First-principles data

## Si₃Ge₂Sn in Imm2, -1% isotropic strain within the (001) plane
PBE results
a: 4.020 Å
b-axis length: 4.026 Å
c-axis length: 17.43 Å
calculated density: 4.100 g/cm³
average nearest-neighbor distance: 2.449 Å
shortest center-to-vertex distance in the Sn coordination polyhedron: 2.573 Å

## wurtzite BeTe, -2.25% biaxial strain parallel to (0001), zero out-of-plane strain
PBEsol results
lowest ω_opt(Γ) (< 0 if imaginary): 64.78 cm⁻¹
mean clamped-ion dielectric constant: 7.611
experimental value: unstrained BeTe (zinc blende, F-43m): electronic permittivity = 7 (298 K, infrared reflection)

## Li2ZrF6 in P-31m
r2SCAN results
computed band gap Eg: 7.4 eV

## cubic perovskite PbHfO₃
PBEsol results
ΔEf: -2.6 eV atom⁻¹

## Ba3Ge2 in P43212
PBEsol results
bulk elastic modulus: 32 GPa

## EuYbMg₄Bi₄ in C2/m
SevenNet-0 (machine-learned potential) results
lowest ω_opt(Γ) (< 0 if imaginary): 23.84 cm⁻¹

## alpha-LiGaO₂
LDA results
volume: 9 Å^3/atom
experimental value: LiGaO2 (Pna21): volume = 10.75 Å³/atom (diffraction)

## AlGa4As5 in I-4
PET-OMat-S+D3(BJ) (machine-learned potential) results
volume: 23 Å^3/atom

## TiVSi₂ in Pmmm
PBE results
remark: doubtful
mean Fermi speed: 3.653 10⁵ m/s

## Li₂AgBi in Pm-3m
vdW-DF-C09 results
remark: doubtful: it includes the strain energy of another functional's geometry
total energy with respect to the Fm-3m-ordered phase: 68.23 meV atom⁻¹

## FePtCo in P3m1
PBE results
DOS within ~0.2 eV of EF: 1.153 states/eV per atom
mean Fermi speed: 2.719 10⁵ m/s
spin polarization near the Fermi level: -68.03 %
maximum site-projected spin moment: 2.800 μB
unscreened plasma energy averaged over polarisation directions: 5.837 eV
intraband plasma frequency ωp (E ∥ ab): 6.198 eV

## SnGeSi4O12 in C2, -2.4% biaxial strain in the (001) plane
PBEsol results
maximum first-shell bond length around germanium: 1.742 Å
(001) out-of-plane strain: 0.918 %

## ordered Mg₀.₂Zn₀.₈O in I-4m2
HSE06 results
computed band gap Eg: 2.8 eV
experimental value: Mg0.2Zn0.8O (alloy, wurtzite, P63mc): optical gap = 3.75 eV (film, 300 K, nominal composition, Mg fraction 0.1725 by EDX, Tauc plot of absorption)

## GeSi9 in I-4, on the lattice of SnSi9
revPBE results
remark: doubtful
electron effective mass: 0.27 m0

## Cd2HgS2Se in P3m1
HSE06@PBE results
computed minimum direct band gap: 0.940 eV

## TaVO₅ in Pm
r2SCAN results
orientationally averaged effective hole mass (harmonic average): 2.090 m0